Computed values

Task: estimate the GGA-PBE result for Sn3GeO8 [Cm] (remark: doubtful: it includes the strain energy of another functional's geometry).
Answer: ΔE$_{f}$ -1.33 eV per atom

Q: What does rev-vdW-DF2 give for orthorhombic tin(II) selenide [Pnma]?
A: The calculated smallest valence-to-conduction band gap at the same k-point is 0.755 eV.
In experiments on SnSe (Pnma), the smallest direct gap is 1.07 eV (orthorhombic (GeS-type, Pnma), single crystal, 20 K, photoreflectance).

Task: estimate the PBE+D3(BJ) result for trigonal elemental selenium [P3$_{1}$21] (remark: doubtful: it relaxed to a cell whose proportions differ from the given one's by over 8%).
Answer: G$_{H}$ 19.42 GPa, VRH Young's modulus 47.39 GPa, elastic stiffness coefficient c$_{11}$ 36.84 GPa, elastic stiffness coefficient c$_{12}$ 9.61 GPa and elastic stiffness coefficient c$_{13}$ 27.29 GPa
When it is measured, the shear modulus is 9 GPa, the Young's modulus is 23.4 GPa (hexagonal, isotropic average from single-crystal elastic constants, ultrasonics), the C11 is 18.6 GPa (trigonal, single crystal, 298 K), the C12 is 7.3 GPa (trigonal, single crystal, 298 K) and the C13 is 26.2 GPa (hexagonal, single crystal, 300 K).

Q: What does GGA-PBE give for Mg2CdZn2O5 [R3m] (+2.25% biaxial strain in the (10-10) plane)?
A: The electron band mass is 0.19 m_0.

Task: estimate the GGA-PBE result for Cd$_{2}$Hg$_{2}$S$_{2}$TeSe [Pm] (+2.4% [001] uniaxial strain).
Answer: longest Se bond length in the first coordination shell 2.751 angstrom and mean strain normal to the load axis -0.823 %

Task: estimate the HSE result for a freestanding sheet of HfPtSeSTe$_{2}$ (remark: doubtful: the step to a band edge, which was taken from another method's bands, may not hold here).
Answer: calculated band-gap energy 0.00 eV

Task: estimate the GGA-PBE result for GaAl$_{2}$P$_{3}$ [Cmc2$_{1}$] (Cmc21-ordered, unlike-pair fraction 33%).
Answer: E − E(Cm ordering) -0.517 meV/atom

Q: What does HSEsol give for InGa3As4 [P-43m]?
A: The calculated smallest valence-to-conduction band gap at the same k-point is 0.563 eV.
Experimentally, In0.25Ga0.75As (alloy, F-43m) has a band gap of 1.18 eV (film, strained on GaAs, optical measurement).

Task: estimate the HSE06@PBE result for CaCd$_{2}$ZnO$_{4}$ [Pm] (strained +2.4% in shear between [010] and [001]).
Answer: calculated smallest valence-to-conduction band gap at the same k-point 2.006 eV

Task: estimate the PBE0 result for InGaAlSb3 [P3m1].
Answer: calculated band-gap energy 0.00 eV

Q: What does GGA-PBE give for rock-salt LiCl [Fm-3m] (remark: doubtful)?
A: The direction-averaged hole mass m$_{h}$ (harmonic mean) is 1.156 m_0.

Q: What does rSCAN give for Ga$_{2}$ScInN$_{4}$ [P2/m]?
A: The average volume per atom is 10.7 A^3/atom.

Q: What does PET-MAD-S 1.6 (machine-learned potential) give for antifluorite Rb2Se [Fm-3m] (+2.4% biaxial strain in the (110) plane)?
A: The average volume per atom is 44.5 A^3/atom.
Measurements on unstrained Rb2Se (Fm-3m) find a volume of 42.97 Å³/atom (diffraction).

Task: estimate the GGA-PBE result for FeBiAsS [P4/nmm].
Answer: unit-cell parameter a 4.516 angstrom, c lattice constant 8.409 angstrom, volumetric mass density 7.201 g/cm³ and average nearest-neighbor distance 2.593 angstrom

Task: estimate the GGA-PBE result for Lu$_{2}$ZrN$_{2}$S$_{2}$ [P$\bar{6}$m2] (in the Y$_{2}$ZrN$_{2}$S$_{2}$ lattice).
Answer: direction-averaged hole mass m$_{h}$ (harmonic mean) 0.259 m_0

Q: What does LDA give for CuZn$_{3}$O$_{4}$ [C2/m]?
A: The average volume per atom is 9.4 A^3/atom.

Q: What does LDA give for bct elemental tin [I4/mmm]?
A: The θ$_{D}$^el is 151.9 K.
In the lab, Sn (phase not stated) shows a Debye temperature of 200 K (low-temperature limit).

Q: What does GLLB-SC give for Hf$_{2}$Zr$_{2}$S$_{7}$Se [Cm]?
A: The calculated smallest valence-to-conduction band gap at the same k-point is 1.366 eV.

Task: estimate the GGA-PBE result for Ga$_{2}$Al$_{3}$BN$_{6}$ [P3m1].
Answer: electron band mass 0.32 m_0

Task: estimate the GFN1-xTB (tight binding) result for willemite-II trisilicon tetranitride.
Answer: calculated smallest valence-to-conduction band gap at the same k-point 4.871 eV
When Si3N4 (c (cubic), Fd-3m) is measured, the band gap is 4.8 eV.

Q: What does PBE+D3(BJ) give for HfZr2Se6 [C2/m] (+0.8% uniaxial strain along [100])?
A: The average volume per atom is 24.5 A^3/atom.

Q: What does GW (G0W0@PBE) give for orthorhombic barium titanium oxide (ε$_{biax}$ = +2.4% in the (001) plane)?
A: The calculated smallest valence-to-conduction band gap at the same k-point is 4.125 eV.
When unstrained BaTiO3 (tetragonal, P4mm) is measured, the smallest direct gap is 3.13 eV (single crystal, 298 K, from k^2 extrapolation, optical absorption edge).

Task: estimate the GGA-PBE result for Cu$_{3}$PSb [Pmm2].
Answer: average DOS within approximately ±0.2 eV of the Fermi level 0.382 states/eV per atom

Q: What does vdW-DF-cx give for FeCoPdNi [Pmmm]?
A: The average volume per atom is 11.9 A^3/atom.

Q: What does MACE-MPA-0 (machine-learned potential) give for Cd$_{5}$ZnO$_{6}$ [Cm]?
A: The average volume per atom is 15.3 A^3/atom.

Q: What does WC give for rock-salt titanium monocarbide [Fm$\bar{3}$m]?
A: The average DOS within approximately ±0.2 eV of the Fermi level is 0.148 states/eV per atom.

Q: What does PW91 give for Ga$_{5}$AlAs$_{6}$ [P3m1] (ε$_{biax}$ = -1.2% in the (0001) plane)?
A: The direction-averaged hole mass m$_{h}$ (harmonic mean) is 0.117 m_0.

Q: What does PET-OMAD-S+D3(BJ) (machine-learned potential) give for 4H-SiC [P63mc] (remark: without LO-TO splitting)?
A: The maximum zone-center phonon frequency (no LO-TO splitting) is 916 cm-1.
In experiments on SiC (3-layer polytype, F-43m), the highest zone-centre phonon is 795 cm⁻¹ (Raman).

Q: What does GGA-PBE give for AlInN$_{2}$ [Pmma]?
A: The calculated band-gap energy is 0.64 eV.
In the lab, Al0.5In0.5N (alloy, wurtzite, P63mc) shows an optical gap of 2.56 eV (film, sputtered on sapphire, degenerate n-type 10^20-10^21 cm-3, Burstein-Moss shifted).

Q: What does rSCAN give for calcium difluoride (CaF$_{2}$) [Fm$\bar{3}$m]?
A: The average volume per atom is 13.2 A^3/atom.
Experimentally, CaF2 (Fm-3m) has a volume of 13.59 Å³/atom (diffraction).

Task: estimate the PET-OMAD-S (machine-learned potential) result for Mg2Cd [Fm-3m].
Answer: average volume per atom 24.9 A^3/atom

Task: estimate the r2SCAN0 result for CdZnGeO4 [Imma].
Answer: calculated band-gap energy 3.59 eV